In experiments on Ti (P63/mmc), the longitudinal speed of sound is 6.1 km/s (typical value) and the transverse speed of sound is 3.125 km/s (polycrystal, 295 K). In experiments on Ti (hcp, P63/mmc), the Debye temperature is 430 K.
Q: What does CHGNet 0.3.0 (machine-learned potential) give for fcc titanium?
A: The longitudinal wave velocity of the polycrystalline aggregate is 4.473 km/s, the shear sound speed (polycrystalline) is 1.150 km/s and the θ_D from the mean sound velocity is 150.7 K.

Task: estimate the PBEsol result for CaO2Zn (R-3m).
Answer: longitudinal wave velocity of the polycrystalline aggregate 6.322 km/s, shear sound speed (polycrystalline) 2.864 km/s and θ_D from the mean sound velocity 426.9 K

Task: estimate the PET-OMat-S (machine-learned potential) result for Cd3Nb (Pm-3m).
Answer: longitudinal wave velocity of the polycrystalline aggregate 4.519 km/s, shear sound speed (polycrystalline) 2.514 km/s and θ_D from the mean sound velocity 306.6 K

Q: What does PBEsol give for SnSi7C8 (Pm)?
A: The longitudinal wave velocity of the polycrystalline aggregate is 10.46 km/s, the shear sound speed (polycrystalline) is 6.483 km/s and the θ_D from the mean sound velocity is 957.9 K.

Task: estimate the PBEsol result for AgO3W (Pm-3m).
Answer: longitudinal wave velocity of the polycrystalline aggregate 5.818 km/s, shear sound speed (polycrystalline) 2.505 km/s and θ_D from the mean sound velocity 369.9 K

Task: estimate the CHGNet 0.3.0 (machine-learned potential) result for IrSn2 (Fm-3m).
Answer: longitudinal wave velocity of the polycrystalline aggregate 3.298 km/s, shear sound speed (polycrystalline) 0.669 km/s and θ_D from the mean sound velocity 81.28 K

Task: estimate the MACE-MPA-0 (machine-learned potential) result for B2 LuMg (Pm-3m).
Answer: longitudinal wave velocity of the polycrystalline aggregate 3.502 km/s, shear sound speed (polycrystalline) 1.915 km/s and θ_D from the mean sound velocity 214.6 K

When unstrained La3Al (Pm-3m) is measured, the Debye temperature is 160 K (single crystal, calorimetric, T^3 term of the low-temperature heat capacity in 5 T).
Task: estimate the PET-OMat-S (machine-learned potential) result for La3Al (Pm-3m) (on the lattice of La3Sn).
Answer: longitudinal wave velocity of the polycrystalline aggregate 3.017 km/s, shear sound speed (polycrystalline) 1.665 km/s and θ_D from the mean sound velocity 173.9 K

As measured, La (Fm-3m) has a Debye temperature of 142 K (β, calorimetric, low-temperature limit). As measured, La (P63/mmc) has a transverse speed of sound of 1.51 km/s. As measured, La (α, P63/mmc) has a longitudinal speed of sound of 2770 m/s.
Task: estimate the MACE-MPA-0 (machine-learned potential) result for face-centered cubic lanthanum metal.
Answer: longitudinal wave velocity of the polycrystalline aggregate 2.688 km/s, shear sound speed (polycrystalline) 1.628 km/s and θ_D from the mean sound velocity 161.0 K

In the lab, Fe (Im-3m) shows a longitudinal speed of sound of 5960 m/s, a transverse speed of sound of 3200 m/s, or 3.2 km/s and a Debye temperature of 470 K (compiled low-temperature limit).
Q: What does PET-OMat-S (machine-learned potential) give for elemental iron (Fm-3m)?
A: The longitudinal wave velocity of the polycrystalline aggregate is 5.165 km/s, the shear sound speed (polycrystalline) is 3.330 km/s and the θ_D from the mean sound velocity is 499.7 K.

In experiments on unstrained TiN (B1, Fm-3m), the Debye temperature is 636 K (calorimetric, computed per mole of metal atoms only, low-temperature specific heat).
Q: What does PET-OMAD-S (machine-learned potential) give for TiN (Fm-3m) (on the lattice of ZrN)?
A: The longitudinal wave velocity of the polycrystalline aggregate is 7.027 km/s, the shear sound speed (polycrystalline) is 4.369 km/s and the θ_D from the mean sound velocity is 630.1 K.

Task: estimate the MACE-MPA-0 (machine-learned potential) result for VRh3 (Pm-3m).
Answer: longitudinal wave velocity of the polycrystalline aggregate 6.528 km/s, shear sound speed (polycrystalline) 3.704 km/s and θ_D from the mean sound velocity 509.6 K

Q: What does MACE-MPA-0 (machine-learned potential) give for Cs2MoTlF6 (Fm-3m)?
A: The longitudinal wave velocity of the polycrystalline aggregate is 2.711 km/s, the shear sound speed (polycrystalline) is 1.286 km/s and the θ_D from the mean sound velocity is 152.1 K.

Task: estimate the PET-MAD-S 1.6 (machine-learned potential) result for CaIn2Li (F-43m).
Answer: longitudinal wave velocity of the polycrystalline aggregate 3.008 km/s, shear sound speed (polycrystalline) 0.983 km/s and θ_D from the mean sound velocity 115.8 K

Experimentally, InAs (F-43m) has a longitudinal speed of sound of 4.28 km/s, a transverse speed of sound of 2.35 km/s and a Debye temperature of 249 K (bulk value).
Q: What does PBE give for rock salt indium monoarsenide (Fm-3m)?
A: The longitudinal wave velocity of the polycrystalline aggregate is 3.791 km/s, the shear sound speed (polycrystalline) is 1.946 km/s and the θ_D from the mean sound velocity is 225.7 K.

Experimentally, unstrained Si3N4 (cubic spinel (gamma), Fd-3m) has a transverse speed of sound of 7.84 km/s (ceramic, Brillouin scattering). Experimentally, unstrained Si3N4 (phase not stated) has a longitudinal speed of sound of 10800 m/s (ceramic) and a Debye temperature of 1248 K.
Q: What does PET-OMat-S (machine-learned potential) give for trisilicon tetranitride (Fd-3m) (fixed Ge3N4 cell)?
A: The longitudinal wave velocity of the polycrystalline aggregate is 9.606 km/s, the shear sound speed (polycrystalline) is 6.588 km/s and the θ_D from the mean sound velocity is 983.8 K.

Q: What does SevenNet-l3i5 (machine-learned potential) give for GeO3Sn (Pm-3m)?
A: The longitudinal wave velocity of the polycrystalline aggregate is 6.551 km/s, the shear sound speed (polycrystalline) is 3.283 km/s and the θ_D from the mean sound velocity is 464.8 K.

Task: estimate the MACE-MPA-0 (machine-learned potential) result for L12 Al3Lu.
Answer: longitudinal wave velocity of the polycrystalline aggregate 5.309 km/s, shear sound speed (polycrystalline) 3.272 km/s and θ_D from the mean sound velocity 406.6 K

In experiments on CsPbCl3 (Pm-3m), the longitudinal speed of sound is 2.594 km/s (cubic perovskite, single crystal, 323 K, isotropic Hill average from single-crystal elastic constants, ultrasonic pulse), the transverse speed of sound is 1.166 km/s (cubic perovskite, single crystal, 323 K, isotropic Hill average from single-crystal elastic constants, ultrasonic pulse) and the Debye temperature is 119 K (cubic perovskite, single crystal, 323 K, from elastic constants, isotropic Hill average from single-crystal elastic constants, ultrasonic pulse).
Task: estimate the MACE-MPA-0 (machine-learned potential) result for cubic CsPbCl3 (Pm-3m).
Answer: longitudinal wave velocity of the polycrystalline aggregate 2.979 km/s, shear sound speed (polycrystalline) 1.591 km/s and θ_D from the mean sound velocity 157.3 K

Q: What does MACE-MPA-0 (machine-learned potential) give for double perovskite Cs2AgInF6 (Fm-3m)?
A: The longitudinal wave velocity of the polycrystalline aggregate is 3.059 km/s, the shear sound speed (polycrystalline) is 1.325 km/s and the θ_D from the mean sound velocity is 164.6 K.

Q: What does SevenNet-l3i5 (machine-learned potential) give for chromium(II) hydride (Fm-3m) (remark: not the ground state)?
A: The longitudinal wave velocity of the polycrystalline aggregate is 7.706 km/s, the shear sound speed (polycrystalline) is 3.660 km/s and the θ_D from the mean sound velocity is 683.2 K.

Task: estimate the PET-OMAD-S (machine-learned potential) result for AlPtTa6 (Pm-3).
Answer: longitudinal wave velocity of the polycrystalline aggregate 4.399 km/s, shear sound speed (polycrystalline) 2.326 km/s and θ_D from the mean sound velocity 301.5 K

Q: What does PET-MAD-S 1.6 (machine-learned potential) give for Y6InGaC2 (Fm-3m)?
A: The longitudinal wave velocity of the polycrystalline aggregate is 5.706 km/s, the shear sound speed (polycrystalline) is 3.461 km/s and the θ_D from the mean sound velocity is 399.0 K.

Task: estimate the rigid-ion Morse (force field) result for titanium orthosilicate (F-43m).
Answer: longitudinal wave velocity of the polycrystalline aggregate 8.936 km/s, shear sound speed (polycrystalline) 4.211 km/s and θ_D from the mean sound velocity 519.8 K